Calculated properties

[MACE-MPA-0 (machine-learned potential)] SrZnO2 in Pnma, #62: V/N = 14.3 Å^3/atom; vs experimental value: volume = 13.90 Å³/atom (diffraction)
[r2SCAN] SrHBr2 in Pm, #6: hole effective mass (harmonic mean over directions) = 4.011 m₀, Hill-averaged shear modulus G_H = 11.48 GPa, polycrystalline Young's modulus (Hill) = 29.32 GPa, ν_H = 0.277, polycrystalline longitudinal sound velocity = 3.102 km s⁻¹, transverse sound velocity v_t of the polycrystalline aggregate = 1.722 km s⁻¹